According to HSE, As on the O site in LaOH (P4/nmm) (1 out of 8) (remark: doubtful) has a calculated widest gap near the Fermi level of 1.375 eV, a net spin moment of the cell of 0.000 μB and a largest spin moment on one atom of 0.000 μB. At the HSE06@PBE level, a neutral Ge-on-Si antisite (site 1 of 2) in Si3GeO8 (Cmmm) (24-atom cell) shows a calculated widest gap near the Fermi level of 5.935 eV and a calculated gap between filled and empty levels of 5.935 eV. In the lab, undoped ZnO (zinc blende, F-43m) shows a band gap of 3.27 eV. According to DFT-LDA, Hg on the Zn site in ZnO (F-43m) (1 out of 16) (remark: doubtful: the k-points may have missed a band edge, or a crossing of bands) has a calculated widest gap near the Fermi level of 0.679 eV. According to GGA-PBEsol, a 2D sheet of ScGeBiTe4 has a calculated widest gap near the Fermi level of 0.877 eV and a calculated gap between filled and empty levels of 0.877 eV. Measurements on unstrained ZnSe (wurtzite, P63mc) find a band gap of 2.8 eV. According to HSE06@PBE, wurtzite ZnSe (at a (0001) biaxial strain of +2%) has a calculated widest gap near the Fermi level of 2.117 eV and a calculated gap between filled and empty levels of 2.117 eV. At the B3LYP level, ordered Hf0.5Zr0.25Ti0.25O2 (Cmmm) shows a calculated widest gap near the Fermi level of 4.530 eV and a calculated gap between filled and empty levels of 4.530 eV. According to HSE06+D3(BJ), a neutral vacancy on the Al sublattice (site 3 of 3) in Al3Na7O8 (P-1) (36 atoms per supercell) has a calculated widest gap near the Fermi level of 1.471 eV, a calculated gap between filled and empty levels of 0.890 eV, a net spin moment of the cell of 3 μB and a largest spin moment on one atom of 0.734 μB. Experimentally, GaAs0.75P0.25 (alloy, F-43m) has a band gap of 1.72 eV (film, photoluminescence). According to PBE+D3, a neutral vacancy on the P sublattice in ordered GaAs0.75P0.25 (P-43m) (32 atoms per supercell) has a calculated widest gap near the Fermi level of 0.656 eV and a calculated gap between filled and empty levels of 0.000 eV. At the HSE level, a neutral S antisite on the Se site in ordered Mg0.5Cd0.5S0.5Se0.5 (Pmm2) (32 atoms per supercell) shows a calculated widest gap near the Fermi level of 2.697 eV and a calculated gap between filled and empty levels of 2.697 eV. According to GGA-PBEsol, W on the Ta site in alumotantite (TaAlO4) (1 out of 8) has a calculated widest gap near the Fermi level of 2.828 eV and a calculated gap between filled and empty levels of 0.000 eV. At the HSE06@PBE level, ordered In0.5Ga0.5P0.5As0.5 (R3m) shows a calculated widest gap near the Fermi level of 0.750 eV and a calculated gap between filled and empty levels of 0.750 eV. At the HSE06@PBE level, Bi substituting for Sb (next to 2 Se and 4 Te) in Sb4SeTe5 (P-1) (1 in 12) shows a calculated widest gap near the Fermi level of 0.569 eV and a calculated gap between filled and empty levels of 0.569 eV. According to r²SCAN, BaK3Se2Cl (P4/mmm) has a calculated widest gap near the Fermi level of 1.355 eV and a calculated gap between filled and empty levels of 1.355 eV. According to GGA-PBE, Nb on the Zr site (site 1 of 2) in ordered Hf0.25Zr0.75O2 (P-42m) (1 out of 6) has a calculated widest gap near the Fermi level of 3.130 eV and a calculated gap between filled and empty levels of 0.182 eV. According to GGA-PBE, ordered Y3In0.5Al0.5N4 (C2/m) has a calculated widest gap near the Fermi level of 0.717 eV and a calculated gap between filled and empty levels of 0.717 eV. At the r²SCAN level, As on the Te site in PbGeSTe (R3m) (25% As doping) shows a calculated widest gap near the Fermi level of 0.478 eV and a calculated gap between filled and empty levels of 0.000 eV.